Simulation summary

| crystal | space group | system | theory | remark | result | expt. |
|---|---|---|---|---|---|---|
| ordered Zr0.5Ti0.5O2 | No. 88 | - | PBEsol | - | highest zone-centre vibration of the computed cell 759.7 cm⁻¹ | - |
| NbW2 | I4/mmm | (100) surface, 4.8 Å film | PBEsol | doubtful: it includes the strain energy of another functional's geometry | surface energy 3.86 J/m² | - |
| ordered Hf0.5Zr0.5O2 | No. 11 | - | PBEsol | - | lattice constant a 6.286 Å; lattice constant b 3.576 Å; lattice constant c 6.288 Å | - |
| SnSi2CGe2 | No. 156 | - | PBE | - | lattice constant a 3.811 Å; lattice constant c 19.23 Å | - |
| TiCrSe2 | P-3m1 | (10-10) surface, 6.4 Å film | PBE | doubtful | density of states within about 0.2 eV of the Fermi level 0.374 states/eV per atom; spin polarisation near the Fermi level 21.00 % | - |
| NbAlMo intermetallic | No. 156 | (11-20) facet, thickness t = 11.3 Å | PBEsol | - | density of states within about 0.2 eV of the Fermi level 0.751 states/eV per atom | - |
| TiMoSi2 | P-6m2 | (010) surface, 8.8 Å film | LDA | doubtful: it includes the strain energy of another functional's geometry | surface energy 2.37 J/m² | - |
| hafnium niobium nitride (HfNbN2) | No. 12 | (010) facet, thickness t = 6.1 Å | r2SCAN | doubtful: it includes the strain energy of another functional's geometry | surface energy 2.51 J/m² | - |
| RuCuAl4 intermetallic | No. 97 | (100) facet, thickness t = 11.9 Å | PBEsol | - | work function 4.18 eV | - |
| ZnSnAsSb | No. 160 | V_Sb^0 center, supercell size: 28 atoms | PBE+D3(BJ) | - | density of states within about 0.4 eV of the Fermi level 0.230 states/eV per atom | - |
| ordered BiBr1.5Cl1.5 | - | two-dimensional structure | LAK | doubtful: the cell and its end members may not have kept one structure | energy of mixing from BiBr3 and BiCl3 as such sheets 0.368 meV/atom | - |
| TaSe2 | P63/mmc | sheet, 2 layers | r²SCAN+D3(BJ)-ATM+SOC | - | work function 5.50 eV | TaSe2 (P63/mmc): work function = 5.5 eV (film, 4 layers, in-situ ultraviolet photoemission) |
| Zr4CN3 | No. 221 | Pb_Zr center (next to 2 C and 4 N), doped with 25% lead | PW91 | - | density of states within about 0.4 eV of the Fermi level 0.311 states/eV per atom | - |
| NiBr2 | R-3m | sheet, 2 layers | LDA | - | largest spin moment on one atom 1.346 μB | - |
| MnAu2 intermetallic | No. 139 | - | PBEsol | - | magnetic moment 1.33 μB per atom | saturation moment per atom = 1.13 μB (tetragonal, in a saturating field, field-induced ferromagnetic state, fields up to 300 kOe, pulsed-field magnetization) |
| In6TeSe2S3 | No. 8 | two-dimensional structure, N = 2 layers | LDA | doubtful | electron affinity 5.19 eV | - |
| lithium niobium bismuth oxide (Li2NbBiO6) | No. 148 | - | r2SCAN | - | formation energy -2.04 eV per atom | - |
| CoAgIr intermetallic | No. 44 | (100) facet, thickness t = 6.7 Å | PET-OMat-S (machine-learned potential) | - | surface energy 1.90 J/m² | - |
| ordered GeS0.5Se0.5 | No. 31 | Se_S^0 center, +2.4% biaxial strain in the (010) plane of the ordered structure, 32-atom supercell | HSE06@PBE | - | computed widest gap near the Fermi level 1.647 eV; computed gap between filled and empty levels 1.647 eV | undoped GeS0.5Se0.5 (alloy, Pnma): band gap = 1.38 eV (polarised absorption and photoreflectance) |
| palladium platinum cobalt oxide (Pd2PtCo3O6) | No. 12 | (100) facet, thickness t = 6.3 Å | optB88-vdW | - | density of states within about 0.2 eV of the Fermi level 0.653 states/eV per atom | - |
| fcc Ag (001) | - | thickness t = 10.1 Å | WC | doubtful: it includes the strain energy of another functional's geometry | surface energy 1.09 J/m² | Ag (Fm-3m): mean surface energy = 1.14 J/m² |
| CoRuAl2 | Fm-3m | neutral Al-on-Co antisite, 32-atom cell | MS2 | - | density of states within about 0.4 eV of the Fermi level 0.272 states/eV per atom | - |
| ReO3-type AlF3 | - | V_Al^0 center, supercell size: 32 atoms | r2SCAN | - | computed widest gap near the Fermi level 8.094 eV; computed gap between filled and empty levels 0.208 eV | undoped AlF3 (R-3c): band gap = 11.0 eV (approximate value) |
| theta-Al2O3 (001) | No. 12 | thickness t = 5.5 Å | PBE | - | surface energy 0.91 J/m² | Al2O3 (phase not stated): mean surface energy = 0.905 J/m² (face) |
| AlGa5Se3S3 | - | V_Ga^0 center (next to 1 Al, 2 S and 1 Se) in a sheet, supercell size: 36 atoms | PBEsol | doubtful | work function 5.68 eV | - |
| NaLiCdSiO4 | No. 25 | - | MACE-MPA-0 (machine-learned potential) | - | formation energy -1.85 eV per atom | - |
| NiCu2 intermetallic | No. 71 | C_i^0 center, supercell size: 27 atoms | PBEsol | doubtful | density of states within about 0.4 eV of the Fermi level 0.707 states/eV per atom | - |
| vacancy-ordered double perovskite Cs2WCl6 (110) | No. 225 | thickness t = 14.3 Å | PBEsol | - | work function 4.22 eV | - |
| gold gallium sulfide (AuGaS2) | No. 160 | two-dimensional structure, thickness 1 layer | revPBE+D3(BJ) | - | computed band gap 0.00 eV | - |
| calcium indium phosphide (CaIn2P2) | No. 194 | (11-20) facet, thickness t = 4.0 Å | r²SCAN+D4 | doubtful: it includes the strain energy of another functional's geometry | surface energy 0.80 J/m² | - |
| ordered Sn0.75Ge0.25S1.25Se0.75 | - | two-dimensional structure | HSE06 | - | computed band gap 1.43 eV | - |
| Al3Ga3As2Sb4 | No. 21 | - | LDA | - | density 4.927 g/cm³; mean distance to the nearest neighbour 2.545 Å; lattice constant a 5.929 Å; lattice constant b 17.77 Å; lattice constant c 5.929 Å; mean distance from Ga to its 4 nearest neighbours 2.563 Å | - |